We ran r2SCAN+rVV10 on the (120) face of Ga₂Ca₅Sb₆ (Pbam, No. 55) (remark: perhaps lowered by a distortion) and found that its surface energy is 0.8 J/m².
When orthorhombic MgSiN2 (Pna21) is calculated with HSE06 hybrid DFT, the computed least direct gap is 5.98 eV. When MgSiN2 (Pna21) is measured, the smallest direct gap is 6.35 eV (film, optical transmittance).
When ilmenite-type ZnGeO3 (R-3) is calculated with r2SCAN meta-GGA, the electronic permittivity by r2SCAN is 4.01.
When β-Ga₂Se₃ is calculated with HSE06, with r2SCAN's spin-orbit correction, the computed band gap in the cell is 2.05 eV. Experiment gives Ga2Se3 (Cc) a band gap of 2.04 eV (β, 77 K, indirect, electroabsorption).
We ran HSE06 hybrid DFT on Rb2LiAsO4 (Cmc21) and found that its computed least direct gap is 5.71 eV.
We ran r2SCAN+rVV10 on NaK₂Sb (Cmcm, No. 63) and found that its density is 2.40 g/cm³, its energy above competing phases is 60 meV/atom and its cohesive energy is 1.96 eV/atom.
When Sn₂MnSr₂O₈ (C2/m, No. 12) is calculated with r2SCAN+U, the density is 5.44 g/cm³ and the energy above competing phases is 26 meV/atom.
We ran r2SCAN+U on Sc₂MnNiO₆ (P2₁/c, No. 14) and found that its net moment is 0.5 μB per atom.
When Ti3NbC4 (Pm-3m) is calculated with PBEsol+DMFT at 600 K with a fixed double counting, the magnetic ions' share of the states at the poorer edge of the gap by DMFT, taken as 0 if there is no gap or a wide band sets it is 0.00 %.
When the (111̄) face of Rb₂ThAs₂O₈ (P2₁/c, No. 14) is calculated with r2SCAN+rVV10, the surface energy is 0.7 J/m².
We ran r2SCAN meta-GGA on VNa₄O₄ (P1̄, No. 2) and found that its density is 2.81 g/cm³, its energy above competing phases is 11 meV/atom and its cohesive energy is 4.33 eV/atom.
We ran r2SCAN+DMFT at 600 K, paramagnetic on TaYN₂ (Pnma, No. 62) and found that its mass enhancement by DMFT is 1.04, its electronic heat capacity coefficient γ by DMFT, per formula unit is 0.9 mJ/(mol K²), its instantaneous local moment by DMFT is 1.54 μB, its lasting local moment by DMFT is 0.00 μB and its paramagnet's gap by DMFT is 0.0 eV.
When the (010) face of barylite-1O (Be₂BaSi₂O₇) is calculated with r2SCAN meta-GGA, the surface energy is 0.9 J/m².
When Ti₆Si₂B (P6̄2m, No. 189) is calculated with the RPA on formation and cohesion (on r2SCAN's orbitals) (remark: from hcp Ti), the formation energy by the RPA is -0.65 eV per atom.
When Cu₂OsSc₃ (P3̄m1, No. 164) is calculated with r2SCAN meta-GGA, the volume is 17 Å³ per atom.
When the (103) face of Ni₅ThP₂ (Immm, No. 71) (non-spin-polarized) is calculated with r2SCAN meta-GGA, the work function is 4.2 eV.